First-principles data

r²SCAN+D3(BJ) predicts that AuAsTe (space group Pca21) has a V/N of 25.7 Å3/atom. rev-vdW-DF2 gives TiTe (space group P4/nmm) (remark: doubtful: it relaxed to a cell whose proportions differ from the given one's by over 8%) a V/N of 22.2 Å3/atom. As measured, TiTe (P63/mmc) has a volume of 20.34 Å³/atom (diffraction). vdW-DF3-opt1 gives ilmenite-type ZnTiO3 (space group R-3) a V/N of 10.3 Å3/atom. PBEsol predicts that FeSc2Si2 (space group Immm) has a V/N of 15.6 Å3/atom. HSE06 predicts that BiIn2GaS6 (space group P21/m) has a V/N of 23.9 Å3/atom. PBEsol gives Mg3ZnIn2 (space group P4/mmm) a V/N of 20.8 Å3/atom. r2SCAN gives LaSc3O6 (space group R3) a V/N of 12.8 Å3/atom. PET-OMat-S (machine-learned potential) gives Sc2HfZr2Co2 (space group P1) a V/N of 19.5 Å3/atom. PBEsol predicts that In3Ga2PAs4 (space group Imm2) has a V/N of 25.4 Å3/atom. r2SCAN gives Au3Sn3Bi (space group R-3) a V/N of 26.4 Å3/atom. OFR2 predicts that Ag4InSnSb2 (space group Pmm2) has a V/N of 22.0 Å3/atom. r2SCAN gives CdSn2As2 (space group R-3m) a V/N of 24.7 Å3/atom. PET-OMat-S (machine-learned potential) predicts that Hf2Zr3Ti5Zn10 (space group I4mm) has a V/N of 17.0 Å3/atom. SevenNet-0 (machine-learned potential) predicts that Fe5Co (space group P-1) has a V/N of 11.4 Å3/atom. WC predicts that CuHfP2 (space group P4/nmm) has a V/N of 14.6 Å3/atom. PET-MAD-S 1.6+D3(BJ) (machine-learned potential) gives In2AlGaSSe3 (space group Pm) a V/N of 26.0 Å3/atom. PBEsol predicts that Ba2CuF6 (space group Cmce) has a V/N of 15.0 Å3/atom. When it is measured, the volume is 15.09 Å³/atom (diffraction). r2SCAN gives CaPtP (space group P-6m2) a V/N of 19.9 Å3/atom. r2SCAN gives NbNi (space group Pmma) a V/N of 14.0 Å3/atom. r2SCAN gives CaLaCo4Ge4 (space group P4/mmm) a V/N of 16.5 Å3/atom. PET-OMAD-S (machine-learned potential) predicts that SrCu3Ge2 (space group C2/m) has a V/N of 17.2 Å3/atom. PBEsol predicts that Sc5AsSe4 (space group Immm) has a V/N of 19.7 Å3/atom. r²SCAN+D3(BJ) gives Ba2GeO2S2 (space group P21/m) a V/N of 22.1 Å3/atom. PBEsol gives Ac4CuAg3O4SeS3 (space group Cm) a V/N of 19.2 Å3/atom.